DFT results

compound, symmetry, case, method, remark, result, lab value
orthorhombic BAlNP, No. 26, -, DFT-HSE06, -, calculated band gap 0.00 eV, -
monoclinic C6N4 (tetracyanoethylene), No. 14, at a pressure of 1 GPa, PET-OMat-S+D3(BJ) (machine-learned potential), -, lowest optical phonon frequency at Γ (imaginary shown as negative) 47.24 cm^-1, -
ScAuAg2, I4/mmm, -, optB88-vdW, -, average DOS within approximately ±0.2 eV of the Fermi level 0.449 states/eV per atom; ⟨vF⟩ 4.984 10⁵ m/s, -
trigonal SrMn2F6, No. 162, -, DFT-r2SCAN, -, effective mass of electrons 0.54 m₀, -
tetragonal NaCd2GaS4, No. 121, -, DFT-r2SCAN, -, atomic volume 24.2 Å³/atom, -
rhombohedral In2Ga3P4As, No. 160, -, DFT-r2SCAN, -, harmonic average of the effective mass of holes over crystal directions 0.232 m₀, -
tetragonal Zr2ZnSi, No. 123, -, DFT-HSE06, -, calculated band gap 0.00 eV, -
orthorhombic Zr2Ti3VO2, No. 44, -2.4% uniaxial strain parallel to [010], MGGAC, -, average DOS within approximately ±0.2 eV of the Fermi level 0.563 states/eV per atom, -
cubic Ba2CrSbO6, No. 225, -, DFT-PBEsol, -, magnetic moment 0.30 μB/atom, -
Zr2Cu4Si3Ge, Amm2, -, DFT-r2SCAN, -, mass density 6.782 g/cc; average nearest-neighbor distance ⟨dNN⟩ 2.430 Å; lattice parameter a 5.326 Å; lattice parameter b 5.324 Å; cell length c 10.25 Å; mean nearest-neighbour (NN) distance of silicon for a coordination number of 5 2.328 Å, -
monoclinic La3Y2LuSb3Bi3, No. 8, -, DFT-r2SCAN, -, calculated band gap 0.00 eV, -
cubic cadmium sulfide, No. 216, +1% uniaxial strain parallel to [001], DFT-r2SCAN, -, atomic volume 25.5 Å³/atom, unstrained CdS (F-43m): volume = 24.81 Å³/atom (diffraction)
orthorhombic Ba2SrO3, No. 71, -, DSH, -, calculated band gap 4.81 eV, -
tetragonal MgHgZn2Te4, No. 121, -, DFT-r2SCAN, -, harmonic average of the effective mass of holes over crystal directions 0.254 m₀, -
tetragonal Li2Ca4PNSe2, No. 139, -, DFT-r2SCAN, -, effective mass of electrons 0.32 m₀, -
rhombohedral BiSb3SeTe5, No. 160, -, rVV10, doubtful: the gap is so narrow that the bands may be crossed or inverted, calculated band gap 0.05 eV, -
cubic Rh3Sn, No. 221, -, MACE-MPA-0 (machine-learned potential), -, bulk modulus B0 191 GPa, -
rhombohedral In3PO7, No. 160, -, PET-OMat-S (machine-learned potential), without LO-TO splitting, highest phonon wavenumber at q = 0 (without LO–TO splitting) 1001 cm^-1, -
cubic ordered NiSn1.25Ge0.75, No. 215, +0.8% uniaxial strain parallel to [001], DFT (LDA), -, "energy difference ΔE with respect to the unstrained lattice 0.445 meV per atom; σ (uniaxial, tension positive) 1.061 GPa", -
rhombohedral ZnAlAsSe, No. 160, -, DFT-PBEsol, -, C13 37.60 GPa; C33 129.4 GPa; C44 30.04 GPa; ν (Hill average) 0.284; polycrystalline longitudinal elastic wave velocity vl 5.007 km s⁻¹; transverse acoustic velocity vT in polycrystalline form 2.750 km s⁻¹, -
trigonal CsAg2ScP2O8, No. 164, in the CsK2ScP2O8 lattice, DFT-HSE06, without LO-TO splitting, highest phonon wavenumber at q = 0 (without LO–TO splitting) 1108 cm^-1, -
Rh2PdGa, I4/mmm, -, DFT-PBEsol, -, lowest optical phonon frequency at Γ (imaginary shown as negative) 122.4 cm^-1; basal-plane ρe-ph at 300 K 39.99 μΩ-cm; phonon-limited resistivity along the c axis at 300 K 50.68 μΩ-cm; electron-phonon interaction constant lambda 0.690; electron mean free path λ (300 K) 2.833 nm, -
chalcopyrite silver aluminum sulfide, -, +2.4% equibiaxial strain in (001), DFT-PBEsol, -, atomic volume 20.9 Å³/atom, unstrained AgAlS2 (I-42d): volume = 20.80 Å³/atom (diffraction)
tetragonal Au2AlGaS4, No. 82, -, DFT-r2SCAN, -, lowest optical phonon frequency at Γ (imaginary shown as negative) -47.48 cm^-1, -
Ca2Zn2O2SeTe, P3m1, -, PET-OMat-S (machine-learned potential), -, Voigt–Reuss–Hill shear modulus 25.11 GPa; isotropic Young's modulus in the Voigt–Reuss–Hill (VRH) scheme 65.23 GPa; C11 101.7 GPa; C12 43.21 GPa; C13 31.42 GPa; C33 78.44 GPa, -
YPt2Zn, I4/mmm, -, DFT-PBEsol, -, lowest optical phonon frequency at Γ (imaginary shown as negative) 87.44 cm^-1; basal-plane ρe-ph at 300 K 23.28 μΩ-cm; phonon-limited resistivity along the c axis at 300 K 7.005 μΩ-cm; electron-phonon interaction constant lambda 0.297; electron mean free path λ (300 K) 11.65 nm, -
orthorhombic ScLu2TaO7, No. 63, -, SevenNet-l3i5 (machine-learned potential), -, Voigt–Reuss–Hill shear modulus 83.56 GPa; isotropic Young's modulus in the Voigt–Reuss–Hill (VRH) scheme 215.5 GPa; maximum phonon frequency at Γ (simulation cell) 892.8 cm^-1; ν (Hill average) 0.290; polycrystalline longitudinal elastic wave velocity vl 5.823 km s⁻¹; transverse acoustic velocity vT in polycrystalline form 3.169 km s⁻¹, -
orthorhombic Ta3Fe3Ni3AlGa2, No. 44, -, DFT-r2SCAN, -, mean nearest-neighbour (NN) distance of gallium for a coordination number of 8 2.580 Å, -
cubic ordered Ta0.5Nb0.5Mo, No. 225, -, SevenNet-l3i5 (machine-learned potential), without LO-TO splitting, highest phonon wavenumber at q = 0 (without LO–TO splitting) 157 cm^-1, -
monoclinic Pb6SeTe5, No. 12, -, DFT-r2SCAN, -, heat of formation -0.53 eV per atom, -
L12 VPd3, -, +0.8% equibiaxial strain in (111), WC, not the ground state, calculated band gap 0.00 eV, -
tetragonal Rb2CaMgSb2, No. 115, -, SOGGA, -, effective mass of electrons 0.16 m₀, -